Calculated properties

FePt2Ni (P4/mmm), biaxially strained by +1% in the (110) plane / MACE-MPA-0 (machine-learned potential) / energy difference ΔE with respect to the unstrained lattice: 3.061 meV/atom / average in-plane stress (σxx + σyy)/2 (tensile > 0): 3.538 GPa
Cr2AlNbSe6 (R3) / MACE-MPA-0 (machine-learned potential) / volume per atom: 21 A^3/atom
diamond-cubic Ge (Fd-3m) / SCAN / volume per atom: 23 A^3/atom [measured: volume = 22.64 Å³/atom (298 K, diffraction)]
Nb3ZrCN3 (Pm), biaxially strained by +2.4% in the (001) plane / DFT (PBEsol) / largest Zr–ligand distance in the first coordination shell: 2.311 Å / strain component in the direction normal to (001): -1.335 %
CoCuIn (P3m1) / MACE-MPA-0 (machine-learned potential) / volume per atom: 14 A^3/atom
Co3NiSi8 (Pmmm), +2% biaxial strain in the (001) plane / DFT (PBEsol) / volume per atom: 13 A^3/atom
HfSSe, two-dimensional crystal / DFT (PBEsol) / electron affinity χ: 5.0 eV
C15 LaAl2 / WC / near-Fermi-level density of states (DOS, window half-width ≈ 0.2 eV): 0.652 states/eV per atom
GeSi4C5 (R3m) / DFT (PBEsol) / theoretical band gap Eg: 1.5 eV
GeSc2S2Te2 (R3m) / rev-vdW-DF2 / formation energy from the elements: -0.5 eV/atom
alpha-CdP2 / PET-OMat-S (machine-learned potential) / formation energy from the elements: -0.1 eV/atom
Li2GeS3 (Cc) / PBEsol+D3(BJ) / volume per atom: 19 A^3/atom